DFT results

tetragonal bismuth orthoniobate (P-4m2) / SevenNet-0 (machine-learned potential) (remark: without LO-TO splitting) / highest Γ-point phonon frequency: 598 cm-1 [expt.: BiNbO4 (Pnna): highest zone-centre phonon = 894 cm⁻¹ (powder, Raman scattering at room temperature)]
half-Heusler titanium cobalt antimonide, -1.2% uniaxial strain along [110] / GGA-PBEsol (remark: without LO-TO splitting) / highest Γ-point phonon frequency: 270 cm-1 [expt.: unstrained TiCoSb (half-Heusler, F-43m): highest zone-centre phonon = 264 cm⁻¹ (300 K, Raman spectroscopy)]
tetragonal Ge2 Si1 Sn1 (P-4m2), -2% uniaxial strain along [100] / PET-MAD-S 1.6 (machine-learned potential) (remark: without LO-TO splitting) / highest Γ-point phonon frequency: 375 cm-1
cubic Ni1 Sc1 (Pm-3m), -1.5% biaxial strain in the (001) plane / r²SCAN (remark: without LO-TO splitting) / highest Γ-point phonon frequency: 208 cm-1